According to PET-OMAD-S (machine-learned potential), Zn2SeO (P-4m2, #115) has a volume of 16.4 Å³/atom. According to HSE06@PBE, O3-NaRhO2 (R-3m, #166) (+3% biaxial strain in the (0001) plane) has a theoretical band gap of 2.72 eV. Measurements on unstrained NaRhO2 (R-3m) find a band gap of 1.8 eV (298 K, UV-vis diffuse reflectance). According to DFT (PBE), ordered Hf0.5Zr0.5C (R-3m, #166) has a DOS within ~0.2 eV of EF of 0.144 states/eV per atom. According to PET-OMAD-S (machine-learned potential), ordered Al0.25Sc0.25In0.5N (R-3m, #166) (remark: without LO-TO splitting) has a highest phonon wavenumber at q = 0 (without LO–TO splitting) of 635 cm⁻¹. According to HSE06@PBE, BPSe4 (I-4) has a theoretical band gap of 1.74 eV. According to DFT (PBEsol), CuAu-ordered GaP0.5As0.5 (+0.75% biaxial strain in the (001) plane) has a unit-cell edge length a of 3.952 Å, a length of lattice vector c of 5.508 Å, a density ρ of 4.735 g/cm³, a ⟨dNN⟩ of 2.394 Å, a d_min(Ga–first shell) of 2.380 Å and a longest Ga bond length in the first coordination shell of 2.438 Å. At the DFT (PBEsol) level, GaBAsSb (R3m, #160) shows a unit-cell edge length a of 3.836 Å, a length of lattice vector c of 19.06 Å, a density ρ of 5.684 g/cm³, a ⟨dNN⟩ of 2.221 Å, a d_min(Sb–first shell) of 2.332 Å and a longest Sb bond length in the first coordination shell of 2.631 Å. At the r2SCAN meta-GGA level, HfNbN2 (P-6m2) shows a lowest ω_opt(Γ) (< 0 if imaginary) of 134.3 cm⁻¹, a phonon contribution to the basal-plane electrical resistivity at 300 K of 48.72 μΩ-cm, a ρc (phonon-limited, 300 K) of 22.19 μΩ-cm, a dimensionless electron–phonon coupling λel-ph of 0.592 and an electron MFP at 300 K of 4.402 nm.